r²SCANh run on Sr2ZnSn2OS6 (P-421m, No. 113), on the r2SCAN structure finished: calculated direct band gap = 3.15 eV; vs experiment: band gap = 3.52 eV
LC-ωPBE run on paraelectric SbSI (Pnma), on the r2SCAN+rVV10 structure finished: calculated bandgap = 6.48 eV; vs experiment: optical gap = 1.95 eV (paraelectric, 300 K, optical absorption edge)
RPA run on rock-salt RbF (Fm-3m, No. 225), on the r2SCAN structure finished: E_form = -2.87 eV/atom; vs experiment: formation enthalpy = -557.7 kJ/mol (B1, 298.15 K)
AM05 run on spinel HgCr2S4 finished: calculated bandgap = 0.00 eV; vs experiment: optical gap = 1.4 eV (spinel, 298 K)
revPBE run on ErPdBi (F-43m, No. 216) finished: elastic constant C33 = 119 GPa, elastic constant C44 = 38.0 GPa, elastic constant C66 = 38.0 GPa
optB88-vdW run on Nb2CAs MAX phase (P63/mmc, No. 194) finished: E_form = -0.69 eV/atom
BEEF-vdW run on NaBrO3 (P213, No. 198) finished: unit-cell edge length a = 6.862 angstrom; vs experiment: a = 6.69 Å (NaClO3 type)
PBEsol run on MgSiO3 ilmenite finished: incompressibility = 199 GPa; vs experiment: bulk modulus = 212 GPa (ilmenite structure, 298 K, adiabatic)
HSE06+D3 run on BiTeI (P3m1, No. 156) finished: calculated bandgap = 1.56 eV; vs experiment: band gap = 0.36 eV (trigonal polar layered, optical spectroscopy)
optB86b-vdW run on Re3B (Cmcm, No. 63) finished: E_form = -0.20 eV/atom
r2SCAN run on zircon-type CeVO4 finished: volume = 14.7 Å³ per atom; vs experiment: volume = 14.62 Å³/atom (diffraction)
r²SCAN with independent particles and G0W0's gap, at long wavelengths run on ferroelectric LiNbO3 (R3c, No. 161), on the r2SCAN structure finished: optical refractive index = 2.13, birefringence δ = 0.0938; vs experiment: refractive index = 2.2 (at 1550 nm), size of the birefringence = 0.0919 (single crystal, at 600 nm)